Ti₂N₂O (Cmc2₁) / GGA-PBE / computed E_g: 2.09 eV
Sr₂PdO₃ (Immm), (100) plane strained biaxially by -0.75% / HSE06@PBE / computed E_g: 1.95 eV
NaAlTe₂ (Amm2) / r2SCAN+rVV10 / computed E_g: 0.00 eV
CdZnSe2 (P3m1) / HSE06@PBE / computed E_g: 1.64 eV [experimental value: CdZnSe2 (alloy, F-43m): band gap = 2.1 eV (experimental value quoted from Adachi's 2009 compilation)]
GaB₅N₆ (P6̄2m) / r2SCAN+D3(BJ) / computed E_g: 4.44 eV
TiMoS2Se2 (P3m1), -1.5% uniaxial strain along [1-100], other dimensions held / PBE+D3(BJ) / computed E_g: 0.00 eV
TaNbO4 (P21/c), -0.5% biaxial strain in the (010) plane / GGA-PBE / computed E_g: 0.00 eV
TiS₂ (titanium disulfide) (I4̄2d), pressurized to 1 GPa / GGA-PBEsol / computed E_g: 1.24 eV [experimental value: TiS2 (C6 (CdI2 type), P-3m1) at ambient pressure: optical gap = 0.7 eV (298 K, near-stoichiometric, slightly Ti-rich)]
K₄ZnP₂ (R3̄m), (0001) plane strained biaxially by +1.5% / B3LYP / computed E_g: 2.06 eV
CoCu2Al2 (R3m) / LAK / computed E_g: 0.00 eV
CuBiS₂ (P3m1), pressurized to 6 GPa / LDA / computed E_g: 0.00 eV [experimental value: CuBiS2 (Pnma) at ambient pressure: band gap = 1.65 eV (approximate value)]
NaLaHf₂O₆ (Amm2) / HSE / computed E_g: 5.29 eV
rock-salt SnP (Fm-3m), -4.5% uniaxial strain along [001] / GGA-PBEsol / computed E_g: 0.00 eV
SrCl2 (Pnnm) / HSE / computed E_g: 6.76 eV [experimental value: SrCl2 (Fm-3m): band gap = 7.5 eV (Cl K and L2)]
BaPbZr2O6 (Pmm2), +1.6% uniaxial strain along [001] / GW (G₀W₀@PBEsol) / computed E_g: 4.43 eV
LaYAl₂O₆ (I4̄2m), uniaxially strained by -4.5% along [001] / HSE / computed E_g: 5.49 eV